| Formula | Space group | Method | Volume [Å³/atom] | expt. |
|---|---|---|---|---|
| monoclinic Bi$_{2}$CuFeO$_{6}$ | P2$_{1}$/c | r2SCANh | 12 | - |
| monoclinic GeBr$_{2}$F$_{2}$ | C2/c | r2SCAN+rVV10 | 24 | - |
| LiSrN | P42/mmc | B3LYP | 18 | - |
| tetragonal Sr$_{3}$TiVO$_{7}$ | I4mm | r2SCAN+U | 13 | - |
| half-Heusler LiZnAs | F-43m | r2SCAN | 17 | - |
| tetragonal Ga$_{2}$SnTe | I$\bar{4}$2d | r2SCAN | 30 | - |
| Cu2TeSe3 | Cc | HSE06 | 24 | - |
| CuMnCl3 | C2/m | r2SCAN+U+rVV10 | 21 | - |
| tetragonal Nb$_{4}$Fe$_{4}$Si$_{7}$ | I4/mmm | r2SCAN | 13 | - |
| hexagonal Y$_{2}$CSe | P6$_{3}$/mmc | r2SCAN | 20 | - |
| Sb4Se3 | Pnma | r2SCAN+D4 | 34 | - |
| tetragonal Li$_{3}$Cd | I4/mmm | r2SCAN | 18 | - |
| triclinic CdIn$_{3}$AsTe$_{4}$ | P1 | r2SCAN | 34 | - |
| tetragonal Ag$_{2}$CdSnTe$_{4}$ | I$\bar{4}$ | r2SCAN+rVV10 | 33 | - |
| CaGaAlSe4 | I-4 | r2SCAN | 27 | - |
| Ba2Bi3 | Immm | r2SCAN | 39 | volume = 38.43 Å³/atom (293 K, diffraction) |
| tetragonal Tl$_{2}$MnSnSe$_{4}$ | I$\bar{4}$2m | r2SCAN+rVV10 | 27 | - |
| Co2TiGe | F-43m | r2SCAN | 13 | - |
| V2SiO4 | Fd-3m | r2SCAN+U | 10 | - |
| hexagonal Sc$_{3}$Tc | P6$_{3}$/mmc | r2SCAN+rVV10 | 20 | - |
| cubic MgCd$_{3}$S$_{4}$ | P$\bar{4}$3m | r2SCAN+rVV10 | 24 | - |
| WSi | P4/nmm | r2SCAN | 14 | - |
| monoclinic Cd(C$_{5}$H$_{3}$O$_{2}$N$_{2}$)(N$_{3}$) | P2$_{1}$/c | r2SCAN+D4 | 12 | volume = 11.88 Å³/atom (293 K, diffraction) |
| rhombohedral Ba$_{2}$PdZn | R3m | r2SCAN+rVV10 | 37 | - |
| Nb2Ga4C5 | R-3m | r2SCAN | 12 | - |
| SnSbSe3 | R3m | r2SCAN+rVV10 | 26 | - |
| Heusler Co$_{2}$MnGa | - | r2SCAN | 11 | - |
| rhombohedral Li$_{2}$SrCu$_{2}$P$_{2}$ | R$\bar{3}$m | r2SCAN | 16 | - |
| Y2Sc3Rh2 | C2/c | r2SCAN | 23 | - |
| tetragonal Hg$_{4}$Te$_{3}$S | I$\bar{4}$2m | r2SCAN | 33 | - |
| monoclinic NOBr | P2$_{1}$/c | optB86b-vdW | 20 | - |
| BiInS2 | P21/m | r2SCAN | 27 | - |